Simulation summary

compound, space group, case, theory, V/N [A^3/atom], experiment
Ge₆KRh₄, I4̄2m, -, DFT (r2SCAN), 17.8, -
AgSbTe, Pnma, -, DFT (r2SCAN), 33.3, -
Ni6CuAl, Fm-3m, -, DFT (r2SCAN), 10.8, -
C₂FeSc, P4/nmm, spin-restricted, DFT (r2SCAN), 10.0, -
CoFe₃In, Cm, -, DFT (r2SCAN), 13.4, -
Sr3GeN3, R-3, -, r²SCAN+rVV10, 18.7, -
O₄Sm₂Sr, Fd3̄m, -, hybrid DFT (HSE06), 17.8, -
Nd3TaO7, C2221, -, DFT (r2SCAN), 14.7, "volume 14.38 Å³/atom (298 K, diffraction)"